At the HSE06+D3 level, SiH3I (Pmn21) (remark: without LO-TO splitting) shows an ω_max(Γ) of 2263 1/cm.

At the PET-OMAD-S (machine-learned potential) level, Sc2InYN4 (R-3m) (remark: without LO-TO splitting) shows an ω_max(Γ) of 627 1/cm.

At the r²SCAN level, SrAuP (P-6m2) (remark: without LO-TO splitting) shows an ω_max(Γ) of 212 1/cm.

According to PBEsol, GaSb (gallium antimonide) (P42/mnm) (remark: without LO-TO splitting) has an ω_max(Γ) of 231 1/cm. Experimentally, GaSb (F-43m) has a highest zone-centre phonon of 226 cm⁻¹ (by Raman scattering, on a bulk sample).

At the HSE06 level, Pd2AgAl (P4/mmm) (remark: without LO-TO splitting) shows an ω_max(Γ) of 320 1/cm.

According to r²SCAN, AgIn3Sb2Te2 (P-4m2) (under biaxial strain of +3% in the (001) plane, other dimensions fixed) (remark: without LO-TO splitting) has an ω_max(Γ) of 167 1/cm.

At the SevenNet-0 (machine-learned potential) level, Ga3AlN3As (Pm) (under biaxial strain of +2.4% in the (001) plane, other dimensions fixed) (remark: without LO-TO splitting) shows an ω_max(Γ) of 485 1/cm.

At the PBEsol level, Si2CSn (Fmm2) (biaxially strained by -3% in the (010) plane) (remark: without LO-TO splitting) shows an ω_max(Γ) of 709 1/cm.